Calculated properties

PBE gives NiHfSi2 (space group Pmma) (pressure: 3 GPa) a V/N of 14.9 Å³/atom.
r2SCAN predicts that K2PbClF6 (space group Fm-3m) (at 1 GPa) has a V/N of 20.4 Å³/atom.
Tersoff (force field) gives Ge (space group I4/mmm) a V/N of 24.2 Å³/atom. Experiment gives Ge (Fd-3m) a volume of 22.63 Å³/atom (298 K, diffraction).
LDA gives hexagonal BN (uniaxially strained by +1% along [0001]) a V/N of 8.8 Å³/atom. Experimentally, unstrained BN (P63/mmc) has a volume of 9.04 Å³/atom (diffraction).